Computed values

AuMn2Zr3 (P4/mmm) / r2SCAN / mean density of states in a window of roughly ±0.2 eV centred on EF: 0.624 states/eV per atom / arithmetic mean of the Voigt and Reuss shear moduli: 47.62 GPa / polycrystalline Young's modulus (Hill): 129.2 GPa / elastic tensor component C11: 255.2 GPa / elastic tensor component C12: 76.74 GPa / elastic tensor component C13: 116.8 GPa
ordered Mg0.5Zn0.5O (P4/nmm) / r2SCAN / formation energy from the elements: -2.3 eV/atom
Zn2RbBO3Cl2 (R32) / r2SCANh / computed widest band gap in the vicinity of the Fermi level: 5.210 eV / computed E_gap (HOMO-LUMO): 5.210 eV [expt.: optical gap = 6.25 eV (UV absorption edge)]
HgAu2SiSSe3 (Cm) / PBEsol+D3 (remark: doubtful: it includes the strain energy of another functional's geometry) / formation energy from the elements: -0.2 eV/atom
Na2CdGeO4 (I-4), neutral Ge vacancy, 40-atom cell, from the pure elements / MS1 (remark: doubtful: it includes the strain energy of another functional's geometry) / ΔEf: 10.8 eV
AgBaO2 (P4/mmm), v_Ba⁰ center, simulation box of 32 atoms / r2SCAN / mean density of states in a window of roughly ±0.4 eV centred on EF: 0.410 states/eV per atom
CuLa4Mg (1 0 1) (P4/mmm), film thickness 10.6 Å / r2SCAN+SOC / computed energy band gap: 0.0 eV
Ni6BSn2 (Fm-3m), neutral Ni vacancy, 36-atom cell, from the pure elements / optB86b-vdW (remark: doubtful: it includes the strain energy of another functional's geometry) / ΔEf: 0.9 eV
Al2InBP4 (Pm) / M06 / computed widest band gap in the vicinity of the Fermi level: 1.946 eV / computed E_gap (HOMO-LUMO): 1.946 eV
LaBrI2 (Cmcm), 2D form, number of layers: 1 / HSE06+D3 / mean nearest-neighbor separation: 3.127 angstrom / thickness between the outermost atoms: 4.212 angstrom / lattice parameter along the a axis: 4.348 angstrom / cell parameter along the b axis: 9.954 angstrom
cubic Al3Ti, Na_Ti center, substituted fraction x = 1/8 / PBEsol / mean density of states in a window of roughly ±0.4 eV centred on EF: 0.492 states/eV per atom
Be2Zn3S3Se2 (R3m), neutral Be vacancy (next to 3 S and 1 Se), 40-atom cell, from the pure elements / r2SCAN / ΔEf: 4.0 eV
Al6PAs5 (C2), (100) surface, 12.0 Å film / HSE06 / mean nearest-neighbor separation: 2.409 angstrom / height difference between the highest and lowest nuclei in the film: 10.42 angstrom / separation of the closest pair of atoms: 2.345 angstrom
CuNiTe, (001) slab, roughly 12 angstroms thick, using the ordered phase's crystallographic axes / HSE06 / electron work function: 4.4 eV
Co2Ni4Al9 (R3) / PET-OMat-S (machine-learned potential) / formation energy from the elements: -0.6 eV/atom
FeKAs (P4/nmm), Cu_Fe center, substituted fraction x = 1/8 / r2SCAN / mean density of states in a window of roughly ±0.4 eV centred on EF: 0.665 states/eV per atom / spin polarization near EF: -11.81 %